Crystal, Symmetry, System, Method, Remark, Magnetic moment [μB/atom], lab value
fcc Co, -, spins ferromagnetic, PW91, -, 1.60, "Co (fcc, Fm-3m): saturation moment per atom = 1.7 μB (bulk phase value)"
PbMnI4, R-3m, +0.5% biaxial strain in the (0001) plane, LDA+U, -, 0.83, -
TaVSe₅, "I4mm, No. 107", at 1 GPa, GGA-PBE, -, 0.00, -
cubic perovskite SrCoO₃, "Pm3̄m, No. 221", -0.5% biaxial strain in the (001) plane, RPBE, -, 0.48, "unstrained SrCoO3 (cubic perovskite, Pm-3m): saturation moment per atom = 0.5 μB"
Fe₂Co₃Pt, "Cmmm, No. 65", -, SCAN, -, 1.96, -
Ca₂RuO₄, "Cmce, No. 64", -, SCAN, "doubtful: the run may have ended in a false, metastable or unconverged electronic or spin state", 0.00, -
Co7Cu3, Amm2, +2% uniaxial strain along [010], GGA-PBEsol, -, 1.10, -
FeCoPtNi, "Pmm2, No. 25", -, GGA-PBE, -, 1.37, "Fe0.25Co0.25Ni0.25Pt0.25 (alloy, Fm-3m): saturation moment per atom = 1.456 μB (50 K, isothermal magnetization curve)"